Computed values

According to DFT (PBEsol), Ta3V in Fm-3m has a longitudinal speed of sound in a polycrystal of 4.323 km/s, a transverse speed of sound in a polycrystal of 1.952 km/s and an elastic Debye temperature of 256.9 K.
At the DFT (PBEsol) level, TiW3Al2C2 in P3m1 shows a density of states within about 0.2 eV of the Fermi level of 0.406 states/eV per atom, a shear modulus (Hill average) of 122.3 GPa, a Young's modulus (Hill average) of 304.8 GPa, an elastic constant C11 of 332.9 GPa, an elastic constant C12 of 82.08 GPa and an elastic constant C13 of 159.8 GPa.
At the DFT (PBEsol) level, antifluorite Li2S in Fm-3m (remark: without LO-TO splitting) shows a top optical phonon of 388 cm⁻¹. In experiments on it, the highest zone-centre phonon is 373 cm⁻¹ (powder, Raman spectroscopy).
At the DFT (PBEsol) level, zinc-blende ZnS in F-43m (at 3 GPa) shows an elastic constant C44 of 48.52 GPa, a Poisson's ratio (Hill average) of 0.337, a longitudinal speed of sound in a polycrystal of 5.630 km/s, a transverse speed of sound in a polycrystal of 2.790 km/s and an elastic Debye temperature of 352.5 K. Experimentally, ZnS (F-43m) at ambient pressure has a transverse speed of sound of 2.78 km/s (from the shear modulus and density). Experimentally, ZnS (cubic, F-43m) at ambient pressure has a Debye temperature of 315 K (300 K). Experimentally, ZnS (sphalerite, F-43m) at ambient pressure has a Poisson's ratio of 0.29 (CVD material) and a longitudinal speed of sound of 5.31 km/s. Experimentally, ZnS (zincblende, F-43m) at ambient pressure has a C44 of 45 GPa (298 K).
According to PET-OMAD-S (machine-learned potential), GeSi3 in P-4m2 (+2.4% (110) biaxial strain) has an energy relative to the unstrained cell of 9.400 meV/atom and a mean in-plane stress, positive in tension of 2.945 GPa.
According to DFT (PBEsol), pyrite-type RuS2 in Pa-3 has a calculated band gap of 0.48 eV. As measured, it has a band gap of 1.4 eV (laurite, approximate value).
According to PET-OMat-S (machine-learned potential), Mg2HgSSe2 in I-4m2 (remark: doubtful) has a mean lattice thermal conductivity at 300 K of 1.827 W/(m K), a lattice thermal conductivity across the c axis at 300 K of 2.298 W/(m K) and a mean lattice thermal conductivity at 300 K with a single isotope of each element of 1.865 W/(m K).
At the PBEsol+U level, MgZnO2 in P-6m2 (-2% (0001) biaxial strain) shows a volume of 10.3 Å³ per atom.
According to DFT (PBEsol), hcp osmium (under 6 GPa pressure) has a volume of 13.7 Å³ per atom. In experiments on Os (P63/mmc) at ambient pressure, the volume is 13.99 Å³/atom (diffraction).
At the vdW-DF-C09 level, PbAg2S2 in P-3m1 shows an elastic Debye temperature of 200.0 K.
According to DFT (PBEsol), VTaO4 in I-4m2 has a density of 6.784 g/cm³, a mean distance to the nearest neighbour of 1.975 Å, a lattice constant a of 3.873 Å, a lattice constant c of 9.657 Å and a mean distance from the V site to its 4 nearest neighbours of 1.981 Å.
At the DFT (LDA) level, orthorhombic palladium monosilicide shows a volume of 14.3 Å³ per atom. Experimentally, it has a volume of 14.51 Å³/atom (diffraction).